Simulation summary

DFT (PBEsol) gives Co3Mn2Al2Ni in P-4m2 a net moment of 1.12 μB/atom.
DFT (r2SCAN) predicts that YAlPAs in Cm (using the SbAlPAs cell parameters) has an onset of strong absorption (10 per μm) of 1.683 eV, a reflectance at 589 nm of 37.97 %, a refractive index at 589 nm of 4.023, an extinction coefficient at 589 nm of 0.843, a refractive index at 193 nm of 1.469 and an extinction coefficient at 193 nm of 2.249.
In the lab, NaCrS2 (R-3m) shows a volume of 17.77 Å³/atom (300 K, diffraction). PET-OMat-S (machine-learned potential) gives NaCrS2 in P-3m1 a volume of 18.2 Å³/atom.
DFT (r2SCAN) predicts that Mg2GeSiO6 in Cc ([001] axis strained uniaxially by -2.4%) has a volume of 10.3 Å³/atom.
DFT (PBEsol) gives wurtzite BeO in P63mc ([1-100] axis strained uniaxially by -1.2%) a hole mass (harmonic mean over directions) of 1.153 m_e, an energy relative to the unstrained cell of 1.305 meV/atom and a uniaxial stress, positive in tension of -4.747 GPa.
r2SCAN+D4 gives Cs2USe4 in I4/mmm a hole mass (harmonic mean over directions) of 0.665 m_e.
DFT (PBEsol) predicts that Sc5CoGa4 in P4/mmm (biaxially strained by -1% in the (001) plane) has a strain normal to the (001) plane of 1.645 %.
DFT (r2SCAN) predicts that Ga2Al2BAs5 in R3m has an energy of formation of -0.32 eV/atom.
r2SCAN+D3(BJ)-ATM predicts that Ti4Pd3Au in Pm has a net moment of 0.31 μB/atom.
In experiments on unstrained CaC2 (C11 tetragonal, I4/mmm), a = 3.87, c = 6.37 Å. In experiments on unstrained CaC2 (I4/mmm), the density is 2.2 g/cm³ (298 K). DFT (PBEsol) predicts that CaC2 in I4/mmm (biaxially strained by -1.2% in the (110) plane) has a lattice constant a of 3.810 Å, a lattice constant c of 6.270 Å, a density of 2.339 g/cm³, a mean distance to the nearest neighbour of 1.675 Å, a shortest distance from Ca to its first shell of neighbours of 2.505 Å and a longest distance from Ca to its first shell of neighbours of 2.788 Å.
DFT (PBEsol) gives FeNi5Au2N2 in I4/mmm an energy of formation of -0.12 eV/atom.
In experiments on unstrained VO2 (P42/mnm), the volume is 9.77 Å³/atom (diffraction). DFT (PBEsol) predicts that VO2(R) ([110] axis strained uniaxially by -1.5%) has a volume of 9.5 Å³/atom.
DFT (r2SCAN) gives BaMg6Ag2Au2 in Amm2 a lattice constant a of 4.453 Å, a lattice constant b of 7.948 Å, a lattice constant c of 13.74 Å, a density of 6.096 g/cm³ and a mean distance to the nearest neighbour of 2.847 Å.
MACE-MPA-0 (machine-learned potential) predicts that Ba5Bi2OSe in P4/mmm (remark: without LO-TO splitting) has a top optical phonon of 158 cm-1.
DFT (PBEsol) gives K4Ag3AuZr2S8 in C2 (+1.6% uniaxial strain along [001], other dimensions held) a mean distance to the nearest neighbour of 2.665 Å, a shortest distance from S to its first shell of neighbours of 2.418 Å and a longest distance from S to its first shell of neighbours of 2.556 Å.
r2SCAN+D3(BJ) gives BiAsOS2 in P4/nmm an energy of formation of -0.64 eV/atom.
HSE06+D3 predicts that alpha-oxygen (O) has a volume of 18.9 Å³/atom.
DFT-LDA predicts that cubic perovskite CsPbBr3 ([110] axis strained uniaxially by +1%) (remark: doubtful: the result may have an error that comes from the set-up or the analysis) has a mean electron mass of 0.18 m_e.
hybrid DFT (HSE06) gives Ti2RuNiP2 in I-42d a calculated smallest direct gap of 1.191 eV.
DFT-LDA predicts that Heusler MnNi2Sb (uniaxially strained by +2% along [001], zero transverse strain) has a density of states within about 0.2 eV of the Fermi level of 0.566 states/eV per atom, a mean Fermi velocity of 4.314 10⁵ m/s, a spin polarisation near the Fermi level of -12.16 % and a largest spin moment on one atom of 3.814 μB.
DFT (PBEsol) gives HfSn3O8 in P1 (using the HfZr3O8 cell parameters) (remark: doubtful: this method may have relaxed the cell to another structure than the given one) a calculated band gap of 2.21 eV.
DFT (r2SCAN) gives Cu2NbVO6 in R3 ([0001] axis strained uniaxially by -3%) a mean transverse strain of 0.674 %.
MACE-MPA-0 (machine-learned potential) gives Ni4AgPdSn8 in C2/m (biaxially strained by -1% in the (001) plane) an energy relative to the unstrained cell of 1.499 meV/atom and a mean in-plane stress, positive in tension of -1.193 GPa.
SevenNet-l3i5 (machine-learned potential) gives Fe4CoIn5 in P4/mmm a shear modulus (Hill average) of 26.78 GPa, a Young's modulus (Hill average) of 75.66 GPa, an elastic constant C11 of 155.0 GPa, an elastic constant C12 of 143.9 GPa, an elastic constant C13 of 140.0 GPa and an elastic constant C33 of 145.3 GPa.
rev-vdW-DF2 predicts that Hf2ZrSe5Te in P3m1 has an energy of formation of -1.26 eV/atom.
HSE12s predicts that Sc4PtNi2Al in R-3m (biaxially strained by -0.5% in the (0001) plane) has a volume of 17.3 Å³/atom.
DFT (r2SCAN) predicts that K2BaIrO4 in I-4m2 (remark: doubtful) has a hole mass (harmonic mean over directions) of 3.911 m_e.
In experiments on unstrained TaNi3 (Pmmn), the volume is 12.22 Å³/atom (diffraction). EAM (force field) predicts that D0a TaNi3 ([100] axis strained uniaxially by +2%) has a volume of 12.0 Å³/atom.
hybrid DFT (HSE06) gives V5S8 in C2/m ((100)-plane biaxial strain: +1.5%, cell clamped out of plane) a calculated band gap of 0.80 eV.
WC gives LuInSc2Tl4Se8 in C2/m (at 1 GPa) a calculated band gap of 0.00 eV.
AM05 gives Pt2Mg3 in P-3m1 a lowest optical phonon at the zone centre (negative if imaginary) of 95.64 cm⁻¹.
DFT (r2SCAN) gives Zr2IrCo in R-3m a density of states within about 0.4 eV of the Fermi level of 0.501 states/eV per atom and a largest spin moment on one atom of 1.653 μB.